Simulation summary

hexagonal cesium vanadium chloride (CsVCl3) (P63/mmc, hexagonal), +1.5% biaxial strain parallel to (0001) | HSE06 (remark: doubtful: the run may have ended in a false, metastable or unconverged electronic or spin state) | theoretical band gap 0.00 eV
monoclinic Sc4AlSeS2 (P2/m, monoclinic) | HSE12s | theoretical band gap 0.00 eV
tetragonal ordered InP0.875Sb0.125 (P-4m2, tetragonal), in the unit cell of In8As7Sb | HSE06 | theoretical band gap 0.56 eV
Ga6PAs5 (C2), +2% uniaxial strain along [100] | HSE06 | theoretical band gap 1.35 eV
triclinic C28H30O2S2 (P-1, triclinic), P = 1 GPa | SCAN | theoretical band gap 0.68 eV
monoclinic Al4GaP3As2 (Cm, monoclinic) | PBEsol | theoretical band gap 1.14 eV
tetragonal nickel gallium phosphide (Ni5GaP) (P4/mmm, tetragonal) | optB88-vdW | theoretical band gap 0.00 eV
Cu3Co2PtNi2 (Fmmm) | r²SCAN | theoretical band gap 0.00 eV
orthorhombic nickel vanadium oxide (NiV2O6) (Cmmm, orthorhombic), in the unit cell of NiTa2O6 | HSE06 | theoretical band gap 1.71 eV
orthorhombic copper lead telluride (Cu2PbTe3) (Imm2, orthorhombic), P = 2 GPa | HSE06 | theoretical band gap 0.00 eV
tetragonal intermetallic LaYMgAl (P4mm, tetragonal) | HSE06 | theoretical band gap 0.00 eV
Hf3Zr2N4 (C2/m) | r²SCAN | theoretical band gap 0.00 eV
tetragonal cesium cadmium fluoride (Cs2CdF4) (I4/mmm, tetragonal) | LDA | theoretical band gap 3.74 eV
Pb2ZrSnO6 (Pm), -0.75% biaxial strain in the (001) plane | HSE06@PBE | theoretical band gap 3.66 eV
monoclinic C8H4N2S2 (P21/c, monoclinic), P = 6 GPa | HSE06+D3 | theoretical band gap 3.35 eV
orthorhombic Bi2TeO6 (Aea2, orthorhombic) | MVS | theoretical band gap 2.14 eV
tetragonal calcium tin oxide (Ca3Sn2O7) (I4/mmm, tetragonal) | r2SCAN+rVV10 | theoretical band gap 3.19 eV
ramsdellite TiO2 (Pnma, orthorhombic), -1.2% [001] uniaxial strain | HSE06 | theoretical band gap 4.14 eV [measured: unstrained TiO2 (phase not stated): band gap = 3.03 eV (0 K, direct)]
tetragonal intermetallic Ta2Co2Al (P4/mbm, tetragonal), +3% biaxial strain parallel to (001) | PBEsol | theoretical band gap 0.00 eV
monoclinic HfZrS2Se2 (Cm, monoclinic) | SCAN+rVV10 | theoretical band gap 0.92 eV
W2Co3Ag3 (Amm2), at 7.5 GPa | r²SCAN | theoretical band gap 0.00 eV
monoclinic potassium nickel palladium telluride (K4NiPdTe4) (C2/m, monoclinic) | HSE06 | theoretical band gap 0.98 eV
tetragonal intermetallic Ti5In11 (P4mm, tetragonal) | PBEsol | theoretical band gap 0.00 eV
tetragonal FeSbO4 (I41md, tetragonal), in the unit cell of FeBiO4 | r²SCAN (remark: doubtful: a missing or small moment may come from starting with too little spin, or none) | theoretical band gap 0.00 eV
monoclinic cobalt boride (Co5B2) (C2/c, monoclinic) | HSE06 | theoretical band gap 0.00 eV
UNi2Ge2 (I4/mmm) | PBEsol (remark: not the ground state) | theoretical band gap 0.00 eV [measured: band gap = 0 eV (ThCr2Si2 type, a metal, no gap)]
orthorhombic Ti2MoGe2Si4 (C222, orthorhombic) | HSE06 | theoretical band gap 0.00 eV
cubic intermetallic AuSnBi (P-43m, cubic) | HSE06 | theoretical band gap 0.00 eV
orthorhombic Ta6CAs5 (Amm2, orthorhombic) | optPBE-vdW | theoretical band gap 0.00 eV
epsilon-InSe, +3.6% strain along the [11-20] axis, no transverse cell relaxation | evGW0@r2SCAN | theoretical band gap 1.13 eV [measured: unstrained InSe (P-6m2): band gap = 1.31 eV (4 K, near-band-edge photoluminescence peak)]
orthorhombic TiTaPt2AlCu3 (Pmm2, orthorhombic), -1% biaxial strain parallel to (001) | BLYP | theoretical band gap 0.00 eV
rhombohedral scandium copper tantalum oxide (ScCu2TaO6) (R3, rhombohedral) | AM05 (remark: doubtful) | theoretical band gap 0.00 eV